Computed values

SevenNet-l3i5 (machine-learned potential) gives RhNaF6 (Fm-3m) a bulk modulus of 22 GPa. SevenNet-l3i5+D3(BJ) (machine-learned potential) predicts that HfS2 (R-3m) has a volume of 22 Å³ per atom. r2SCAN gives a Pd-on-Nb substitution (Pd<sub>Nb</sub>) in NbRh<sub>3</sub> (No. 221) (12.5% Pd) a density of states within about 0.4 eV of the Fermi level of 0.783 states/eV per atom. rVV10 predicts that neutral Nb on the Sn site (Nb<sub>Sn</sub>) (site 2 of 2) in NbMoSn<sub>2</sub>S<sub>8</sub> (No. 25) (24-atom cell) has a density of states within about 0.4 eV of the Fermi level of 0.544 states/eV per atom. PBEsol gives the (001) surface of YCu3P2 (C2/m) (12.7 Å film) a surface energy of 1.1 J/m². PBEsol predicts that Mo<sub>4</sub>MgAl<sub>19</sub> (No. 1) (close pair) has a density of states within about 0.4 eV of the Fermi level of 0.242 states/eV per atom. PBEsol gives ζ′-Au<sub>5</sub>Sn a volume of 18 Å³ per atom. Measurements on it find a volume of 17.88 Å³/atom (diffraction). PBEsol+DMFT gives AgPd<sub>4</sub>Sn (No. 216) a largest lasting moment of a d shell in the paramagnet of 0.045 μB, a largest instantaneous moment of a d shell of 0.674 μB and a mass enhancement of the quasiparticles of 1.073. optB86b-vdW predicts that AuSb (No. 62) has a calculated band gap of 0.0 eV. r2SCAN predicts that V<sub>11</sub>Co (No. 71) has a lattice constant a of 4.243 Å, a lattice constant b of 5.921 Å, a lattice constant c of 12.31 Å, a density of 6.652 g/cm³, a mean distance to the nearest neighbour of 2.516 Å and a shortest distance between two atoms of 2.513 Å. vdW-DF2 gives a Zn-on-Si substitution (Zn<sub>Si</sub>) in Rh<sub>5</sub>Ge<sub>2</sub>Si (No. 55) (1 in 4) a density of states within about 0.4 eV of the Fermi level of 0.548 states/eV per atom. r2SCAN gives a neutral O interstitial (O<sub>i</sub>) in Ti<sub>8</sub>PdSi<sub>2</sub>Sb<sub>4</sub> (No. 5) (30-atom cell) a density of states within about 0.4 eV of the Fermi level of 0.720 states/eV per atom. MACE-MPA-0 (machine-learned potential) gives Zr<sub>2</sub>FePtAs<sub>2</sub> (No. 122) a formation energy of -0.8 eV per atom. optPBE-vdW predicts that the (001) surface of Ba2NbO4 (I4/mmm) (13.2 Å film) has a density of states within about 0.2 eV of the Fermi level of 0.452 states/eV per atom. r2SCAN gives an Ir<sub>2</sub>InO<sub>6</sub>(11-20) slab (No. 162) (7.7 Å film) (remark: doubtful: the cells may differ in a second way, such as a distortion that only some of them made, so their differences needn't come from the stated change) a magnetic moment of 0.2 μB per atom. HSE06 gives an Au<sub>2</sub>Ga<sub>2</sub>Sb(0001) slab (No. 194) (12.8 Å film) (remark: doubtful: it includes the strain energy of another functional's geometry) a surface energy of 0.6 J/m². PBEsol predicts that BaGaGeSb<sub>3</sub> (No. 11) (remark: doubtful: it relaxed to a cell whose proportions differ from the given one's by over 8%) has a formation energy of -0.3 eV per atom. DD-r2SCANH gives Br substituting for S in orthorhombic SiS2 (Ibam) (1 in 32) a calculated widest gap near the Fermi level of 2.847 eV, a calculated gap between filled and empty levels of 2.150 eV, a net spin moment of the cell of 1 μB and a largest spin moment on one atom of 0.166 μB. PBEsol predicts that a neutral Cl vacancy in Cs2LiTlCl6 (Fm-3m) (30-atom cell) (remark: doubtful: the moment doesn't fit the electron count, so bands are partly filled on this k-mesh) has a net spin moment of the cell of 0.778 μB and a largest spin moment on one atom of 0.222 μB. HSE06 gives Ti<sub>10</sub>Sn<sub>7</sub> (No. 162) a calculated band gap of 0.0 eV. MS-B86bl predicts that Y<sub>2</sub>PTe (No. 194) has a calculated band gap of 0.0 eV. SevenNet-l3i5 (machine-learned potential) gives Cu<sub>2</sub>CdIn<sub>2</sub>Se<sub>5</sub> (No. 8) a shear modulus (Hill average) of 17.73 GPa, a Young's modulus (Hill average) of 47.79 GPa, a Poisson's ratio (Hill average) of 0.348, a longitudinal speed of sound in a polycrystal of 3.730 km/s, a transverse speed of sound in a polycrystal of 1.802 km/s and an elastic Debye temperature of 202.8 K. PBEsol predicts that an In<sub>2</sub>AlF<sub>6</sub>(010) slab (No. 12) (7.2 Å film) (remark: doubtful) has a work function of 5.7 eV. SCAN predicts that a two-dimensional crystal of WReSe<sub>3</sub>S (remark: doubtful) has a work function of 4.1 eV. MS-PBEl predicts that a neutral P vacancy defect (Vac<sub>P</sub>) in LiNi<sub>2</sub>P<sub>2</sub> (No. 139) (25-atom cell) has a density of states within about 0.4 eV of the Fermi level of 0.525 states/eV per atom. r2SCAN+D3(BJ) gives a two-dimensional crystal of InGa<sub>3</sub>Te<sub>2</sub>Se<sub>2</sub> (No. 8) (1 layer) (remark: doubtful) an ionization energy of 5.5 eV. MVS predicts that the (110) surface of FeN4 (P-1) (7.1 Å film) (remark: doubtful) has a work function of 4.9 eV. HSE06 predicts that Ta substituting for Y in tetragonal YC2 (I4/mmm) (1 in 8) has a density of states within about 0.4 eV of the Fermi level of 0.208 states/eV per atom. HSE06 predicts that a Ge-on-Sb substitution (Ge<sub>Sb</sub>) (site 2 of 2) in Y<sub>6</sub>As<sub>2</sub>Sb<sub>3</sub>Bi (No. 2) (1 in 12) has a density of states within about 0.4 eV of the Fermi level of 0.122 states/eV per atom. PBEsol predicts that a RbHgF<sub>2</sub>Br(110) slab (No. 11) (15.6 Å film) has a surface energy of 0.1 J/m². r2SCAN gives neutral Fe on the Al site (Fe<sub>Al</sub>) in MnFeAl<sub>2</sub> (No. 225) (32-atom cell) a mean outward shift of the defect site's first shell of neighbours of -0.003 Å and a largest shift of a host atom of 0.023 Å. r2SCAN predicts that an IrRh<sub>2</sub>Pt(11-20) slab (No. 166) (12.2 Å film) has a mean distance to the nearest neighbour of 2.628 Å, a distance between the film's outermost nuclei of 10.75 Å and a shortest distance between two atoms of 2.551 Å.